At the WC level, Ni3Al4 (space group C2/m) shows an electronic density of states near the Fermi level (within about 0.2 eV) of 0.508 states/eV per atom.
At the r²SCAN+rVV10 level, HfPt2Se3Te3 (space group P3m1, #156) (remark: doubtful: the average over energy may be far from the value at the Fermi level itself, and can even change the other way) shows an electronic density of states near the Fermi level (within about 0.4 eV) of 0.224 states/eV per atom.
At the PBEsol+D3(BJ) level, a two-dimensional structure of In2SeS (space group P3m1, #156) (1 layer) (remark: doubtful) shows a CBM depth below vacuum of 4.82 eV.
According to GFN1-xTB (tight binding), luzonite-type InGa3P4 has an atomic volume of 23.1 Å³/atom.
At the PBE0@PBE level, MgZnO2 (space group R3m, #160) shows a computed direct gap E_g,dir of 4.086 eV. As measured, MgZnO2 (alloy, P63mc) has a band gap of 4.5 eV (film).
At the vdW-DF-C09 level, the (11-20) surface of Ga3P2Sb (space group P3m1, #156) (8.0 Å film) shows an E_vac − E_VBM of 4.86 eV.
According to MACE-MPA-0 (machine-learned potential), a neutral In vacancy (site 1 of 3) in In6AsSb5 (space group P-4m2) (24-atom cell, from the pure elements) has an energy of formation of 2.00 eV.
According to LDA, the (100) surface of CaMnSi (space group P4/nmm, #129) (7.9 Å film) has an electronic density of states near the Fermi level (within about 0.2 eV) of 0.731 states/eV per atom, a spin polarization near E_F of -1.42 % and a largest atomic spin magnetic moment of 2.437 Bohr magnetons.
At the r²SCAN+rVV10 level, P substituting for C in HfZr2CN2 (space group P-3m1, #164) (1 in 4) shows an electronic density of states near the Fermi level (within about 0.4 eV) of 0.289 states/eV per atom.
At the SevenNet-0 (machine-learned potential) level, hexagonal diplatinum silicide shows an atomic volume of 14.9 Å³/atom. As measured, Pt2Si (I4/mmm) has a volume of 15.49 Å³/atom (diffraction).
According to LDA, the (010) surface of WMo (space group Imma, #74) (8.9 Å film) has an electronic density of states near the Fermi level (within about 0.2 eV) of 0.819 states/eV per atom.
According to LDA, a two-dimensional structure of 3R-molybdenum(IV) selenide (space group R3m, #160) (2 layers) has a harmonic average of the effective mass of holes over crystal directions of 1.464 m0.
According to PBE, the neutral Sb vacancy in Ga6P3Sb2As (space group P1, #1) (48-atom cell) (remark: doubtful: it relaxed to a cell whose proportions differ from the given one's by over 8%) has a computed max. energy gap near E_F of 0.411 eV and a computed ε(lowest unoccupied) − ε(highest occupied) of 0.000 eV.
According to LDA, chalcopyrite copper indium selenide (space group I-42d, #122) (remark: doubtful: it includes the strain energy of another functional's geometry) has an E_form of -0.36 eV per atom. As measured, it has a formation enthalpy of -200 kJ/mol.
According to LDA, Cl substituting for Se in 2H-tungsten(IV) selenide (1 in 16) (remark: doubtful: it includes the strain energy of another functional's geometry) has a substitution energy of 0.67 eV.
According to PBE, Al3GaB2P6 (space group Pm, #6) has an atomic volume of 17.6 Å³/atom.
At the revTPSS level, the neutral N vacancy (next to 3 In and 3 Sc) in ScInGaN3 (space group P3m1, #156) (24-atom cell, from the pure elements) (remark: doubtful: it includes the strain energy of another functional's geometry) shows an energy of formation of 2.72 eV.
At the revPBE level, the (010) surface of Pb5Se2Te3 (space group C2/m, #12) (12.6 Å film) shows a computed band gap of 1.01 eV.
According to PBE, Ge substituting for Mn in a sheet of MnBi2Te4 (1 in 4) has a total magnetic moment per cell of 15 Bohr magnetons and a largest atomic spin magnetic moment of 4.091 Bohr magnetons.
At the PBE+D3(BJ) level, a sheet of rhombohedral Bi2Se3 (space group R-3m) (3 layers) shows a computed band gap of 0.38 eV. In experiments on Bi2Se3 (tetradymite-type layered, R-3m), the optical gap is 0.58 eV (few layers, film, 4 layers, optical absorption).
At the HSE06+D3(BJ) level, Si substituting for As in paradamite (HZn2AsO5) (1 in 4) shows a computed max. energy gap near E_F of 3.934 eV, a computed ε(lowest unoccupied) − ε(highest occupied) of 0.548 eV and a largest atomic spin magnetic moment of 0.344 Bohr magnetons.
According to LDA, the (11-20) surface of BiInAsSb (space group R3m, #160) (6.2 Å film) has a WF of 4.33 eV.
At the PBEsol level, Hf substituting for Ca in C15 CaPd2 (12.5% Hf) shows an electronic density of states near the Fermi level (within about 0.4 eV) of 0.556 states/eV per atom.
According to r2SCAN, Mg4AsBr4Cl (space group P-6, #174) has a D_calc of 3.173 g/cm3, a mean nearest-neighbor separation of 2.578 Å, an a of 7.652 Å, a cell parameter along the c axis of 5.441 Å, a mean separation ⟨d⟩ between chlorine and its 3 closest neighbors of 2.492 Å and a mean separation ⟨d⟩ between bromine and its 3 closest neighbors of 2.688 Å.
According to PET-MAD-S 1.6 (machine-learned potential), a neutral N vacancy (site 3 of 3) in Ga3AlN3As (space group P3m1) (32-atom cell, from the pure elements) has an energy of formation of 2.64 eV.
At the PBEsol level, the neutral Hf vacancy (site 2 of 2) in Hf3ZrO8 (space group P-4m2, #115) (48-atom cell) shows a total magnetic moment per cell of 4 Bohr magnetons and a largest atomic spin magnetic moment of 0.574 Bohr magnetons.
According to TPSS, As substituting for O in KBe2BO3F2 (space group R32) (1 in 12) has a total magnetic moment per cell of 1 Bohr magnetons and a largest atomic spin magnetic moment of 0.379 Bohr magnetons.
At the PBE level, TiTaAgAl3 (space group Amm2, #38) shows an electronic density of states near the Fermi level (within about 0.2 eV) of 0.471 states/eV per atom.
According to SevenNet-l3i5 (machine-learned potential), the (001) surface of HfTa2Ge6 (space group C222, #21) (13.7 Å film) has a surface energy γ of 1.46 J/m2.
At the PBE level, a neutral Si-on-Co antisite in CoNiSi4 (space group P4/mmm) (24-atom cell) shows an electronic density of states near the Fermi level (within about 0.4 eV) of 0.271 states/eV per atom.
According to PBE, the (100) surface of TaNbN2 (space group Imm2, #44) (7.3 Å film) has a WF of 4.23 eV.
According to r²SCAN+D3(BJ), Te substituting for S (site 3 of 3) in HfZrS3Se (space group P3m1) (1 in 12) has an a of 3.690 Å, a cell parameter along the c axis of 12.16 Å, a mean dopant–neighbour distance over the 3 closest atoms of 2.874 Å and a ΔV_atom/V_atom of 3.308 %.